DFT results

Al₆As₂PSb₃ in Cm, no. 8 by DFT-PBE -> volume 26 Å³/atom
Al₄B₄N₄Sb₃As in P-6m2, no. 187 by PBE+D3(BJ) -> volume 17 Å³/atom
TaScSr₂O₆ in P4/mmm, no. 123 by MACE-MPA-0 (machine-learned potential) -> volume 14 Å³/atom
AlSc₂YN₄ in C2/m, no. 12 by DFT (LDA) -> volume 11 Å³/atom
WTaN₂ in P3m1, no. 156 by MACE-MPA-0 (machine-learned potential) -> volume 12 Å³/atom
Si2GeSn in P3m1 by MACE-MPA-0 (machine-learned potential) -> volume 25 Å³/atom
Sn₂Zn₃MgO₈ in R-3m, no. 166 by MACE-MPA-0 (machine-learned potential) -> volume 12 Å³/atom
WMoHf₂O₁₀ in Pm, no. 6 by DFT-r2SCAN -> volume 17 Å³/atom
L10 CuNi in P4/mmm, no. 123 by DFT-PBEsol -> volume 11 Å³/atom
SnSi₄Ge₁₁ in Pm, no. 6 by DFT-r2SCAN -> volume 23 Å³/atom
ZnMgSSe in P3m1, no. 156 by SevenNet-0 (machine-learned potential) -> volume 23 Å³/atom
Ge₃Si₃N₈ in Pm, no. 6 by PBEsol+D3 -> volume 11 Å³/atom
Al₂GaSrAs in P3m1, no. 156 by DFT-PBEsol -> volume 23 Å³/atom
Ga₃In₂AlAs₆ in P31m, no. 157 by PET-OMAD-S+D3(BJ) (machine-learned potential) -> volume 24 Å³/atom
NiPdGe₂ in Pmc2₁, no. 26 by DFT-PBEsol -> volume 14 Å³/atom
orthorhombic copper(II) telluride by rVV10 -> volume 24 Å³/atom; vs measured: volume 21.37 Å³/atom (diffraction)
GaAl₃N₄ in P-43m, no. 215 by SevenNet-l3i5+D3(BJ) (machine-learned potential) -> volume 11 Å³/atom
MoRu3 in P63/mmc by MACE-MPA-0 (machine-learned potential) -> volume 14 Å³/atom
TiZr₂HfSe₈ in P2/m, no. 10 by r2SCAN+D3(BJ) -> volume 25 Å³/atom
Pb4SeS3 in Pm-3m by DFT-PBE -> volume 28 Å³/atom
rock-salt scandium monosulfide by PET-OMat-S (machine-learned potential) -> volume 18 Å³/atom; vs measured: volume 17.23 Å³/atom (diffraction)
SrCaO₄ in I422, no. 97 by r2SCAN+D3(BJ) -> volume 12 Å³/atom
K₂ReI₆ (potassium hexaiodorhenate(IV)) in Fm-3m, no. 225 by DFT-PBE -> volume 42 Å³/atom; vs measured: K2ReI6 (Pc): volume 38.75 Å³/atom (295 K, diffraction)
tetragonal perovskite SZO by DFT-r2SCAN -> volume 14 Å³/atom; vs measured: SrZrO3 (Pnma): volume 13.79 Å³/atom (diffraction)
Cd₂ZnSe₂Te in P3m1, no. 156 by DFT-PBE -> volume 29 Å³/atom
Sb₄S₃Te₃ in Cm, no. 8 by PBE+D3(BJ) -> volume 28 Å³/atom
ε-SnCu₃ in Pmmn, no. 59 by PET-MAD-S 1.6 (machine-learned potential) -> volume 14 Å³/atom; vs measured: volume 14.05 Å³/atom (diffraction)
NbPSe in Immm, no. 71 by DFT-r2SCAN -> volume 18 Å³/atom; vs measured: volume 17.15 Å³/atom (diffraction)
PbSnSi₃Ge₅ in P1, no. 1 by GFN1-xTB (tight binding) -> volume 25 Å³/atom
α-CV₂ by PET-OMAD-S (machine-learned potential) -> volume 11 Å³/atom; vs measured: volume 10.99 Å³/atom (diffraction)
zinc-blende BP in F-43m by r2SCAN+D4 -> volume 12 Å³/atom; vs measured: volume 11.77 Å³/atom (diffraction)
Nb₃TaN₄O₄ in P1, no. 1 by DFT-PBEsol -> volume 11 Å³/atom